Calculated properties

[DFT (r2SCAN)] trigonal Ge1 In1 Si1 (No. 164): volumetric mass density = 5.05 g/cm3, crystal binding energy relative to isolated atoms = 3.64 eV/atom, electronic density of states at the Fermi level N(EF) = 0.14 per eV per atom
[r2SCAN+rVV10] hexagonal Au1 N1 Ni1 O5 (No. 176): V/N = 12.8 Å³ per atom
[DFT (r2SCAN)] trigonal Li1 S4 Ti1 V2 (No. 164) (remark: the magnetic order is undecided): total magnetic moment per atom = 0.12 μB/atom
[DFT (r2SCAN)] monoclinic Ba4 Fe2 Ge3 O16 Zn3 (No. 4): volumetric mass density = 5.14 g/cm3, E_hull (compound itself excluded from the hull) = 13 meV/atom, crystal binding energy relative to isolated atoms = 5.06 eV/atom
[r2SCAN+U] tetragonal F6 Ni2 Pd1 (No. 136): shear modulus of elasticity = 29 GPa, modulus of elasticity = 81 GPa
[r2SCAN+DMFT at 600 K with a fixed double counting, paramagnetic] rhombohedral Cr1 Ga1 (No. 166), double counting: fixed, bands: r2scan, kelvin: 600: calculated paramagnetic-phase band gap from dynamical mean-field theory = 0.0 eV
[HSE06+D3] monoclinic Fe1 S5 Y2 (No. 14): ΔHf = -1.74 eV/atom
[DFT (r2SCAN)] monoclinic Mg4 Na4 Pb3 (No. 12): volumetric mass density = 4.53 g/cm3, crystal binding energy relative to isolated atoms = 1.99 eV/atom, electronic density of states at the Fermi level N(EF) = 0.055 per eV per atom
[r2SCAN+rVV10] Ca2SnS4 (Cmmm): ΔHf = -1.61 eV/atom
[DFT (r2SCAN)] trigonal Co1 Fe1 Li4 S4 (No. 156): calculated electronic band gap = 0.32 eV
[r2SCAN+rVV10] monoclinic Fe1 La2 Rh1 Te6 (No. 14): volumetric mass density = 7.36 g/cm3, E_hull (compound itself excluded from the hull) = 85 meV/atom, crystal binding energy relative to isolated atoms = 4.47 eV/atom, electronic density of states at the Fermi level N(EF) = 0.36 per eV per atom
[a photovoltaic cell's simulation (drift-diffusion, with HSE06's gap and AMSET on r2SCAN's bands)] tetragonal Al2 As2 Ga1 Li1 Se2 (No. 115), light: 520, lifetime: 1, gap: HSE06, bands: semilocal: ηPV (520 nm laser illumination) = 54.6 %, open-circuit voltage under 520 nm laser illumination = 1.79 V, short-circuit current density Jsc normalized to laser irradiance at 520 nm = 394 mA/W, PV cell fill factor under monochromatic laser light at 520 nm = 77 %
[PBEsol+DMFT at 600 K with J = 1 eV and a fixed double counting, paramagnetic] MAB phase Mn2AlB2, j: 1.0, double counting: fixed, kelvin: 600: calculated paramagnetic-phase band gap from dynamical mean-field theory = 0.0 eV, ratio of the DMFT effective mass to the band mass = 4.50, linear specific-heat coefficient γ (DMFT, per f.u.) = 90.3 mJ/(mol K²), largest screened local moment along one axis from paramagnetic DMFT = 1.60 μB, highest DMFT-calculated instantaneous local moment along the quantization axis = 2.50 μB [expt.: Mn2AlB2 (Cmmm): band gap = 0 eV (metallic, no gap)]
[DFT (r2SCAN)] orthorhombic Ca2 Se4 Ti1 (No. 61): volumetric mass density = 4.11 g/cm3, E_hull (compound itself excluded from the hull) = 136 meV/atom, crystal binding energy relative to isolated atoms = 4.46 eV/atom
[r2SCAN+U] orthorhombic Mg4 Mn3 Ni1 O8 (No. 21): highest magnetic moment on any atom = 4.24 μB, energy advantage of parallel spin alignment over the best alternative arrangement = -30 meV per magnetic atom
[r2SCAN+rVV10] orthorhombic Ba2 O2 Pb1 Sn1 Sr4 (No. 65): ΔHf = -1.67 eV/atom
[SCAN] monoclinic Ag2 Nb1 O6 Sb1 (No. 12): total magnetic moment per atom = 0.00 μB/atom
[DFT (r2SCAN)] trigonal Fe6 O19 Ta4(10-11) surface (No. 162): γ_surf = 0.78 J/m²
[r2SCAN+rVV10] monoclinic Cs1 Fe3 O6 Tl2 (No. 4): V/N = 18.5 Å³ per atom
[r2SCAN+rVV10] Sc2CS (R-3m): B0 = 135 GPa
[r2SCAN+U] monoclinic O4 V3 (No. 13) (remark: not an altermagnet): current spin polarization P (maximized over direction) = 0.00 %, maximum altermagnetic splitting ΔE_max = 0.00 eV, average altermagnetic spin splitting = 0.000 eV
[r2SCAN+DMFT at 600 K with a fixed double counting] trigonal Al1 Mn3 Nb1 Zr1 (No. 164), double counting: fixed, bands: r2scan, kelvin: 600: relative DMFT spectral weight of the magnetic ions at the poorer gap edge (taken as 0 for no gap or a gap set by a wide band) = 0.00 %
[DFT (r2SCAN)] ReCoCu2AuGe (Pmma) (remark: the magnetic order is undecided): highest magnetic moment on any atom = 1.86 μB, magnetization = 0.16 T, magnitude of the spin polarisation P at the Fermi energy = 14 %, energy advantage of parallel spin alignment over the best alternative arrangement = 0.0 meV per magnetic atom
[DFT (r2SCAN)] rhombohedral Al1 Cr2 N7 V4 (No. 166), non-spin-polarized: volumetric mass density = 6.16 g/cm3, crystal binding energy relative to isolated atoms = 5.51 eV/atom, electronic density of states at the Fermi level N(EF) = 0.472 per eV per atom
[r2SCAN+rVV10] triclinic Br6 Po1 Ru1 (No. 2): ΔHf = -0.43 eV/atom
[DFT (r2SCAN)] monoclinic Al5 Ni2 (No. 15): V/N = 14.2 Å³ per atom
[r2SCAN+U] CoFeSc2GaO7 (Pmma): shear modulus of elasticity = 70 GPa, modulus of elasticity = 186 GPa
[DFT (r2SCAN)] rhombohedral Fe3 Lu1(02-21) surface (No. 166): γ_surf = 1.90 J/m²
[DFT (r2SCAN)] MoB2O6 (P2): total magnetic moment per atom = 0.00 μB/atom
[rev-vdW-DF2] monoclinic (CH3F)2(Cl2) (No. 12): total magnetic moment per atom = 0.00 μB/atom
[hybrid DFT (HSE06)] tetragonal O7 Os2 Zn2 (No. 98): calculated minimum direct band gap = 1.51 eV
[DFT (r2SCAN)] tetragonal Mg2 Nb3 W5 (No. 129): volumetric mass density = 11.67 g/cm3, E_hull (compound itself excluded from the hull) = 38 meV/atom, crystal binding energy relative to isolated atoms = 6.27 eV/atom, electronic density of states at the Fermi level N(EF) = 0.50 per eV per atom